Benchmark for CaHPO3·H2O (P21/c)

Volume
- experiment: 10.77 Å³/atom (diffraction)
- calculated, r²SCAN+rVV10: 10.36 Å³/atom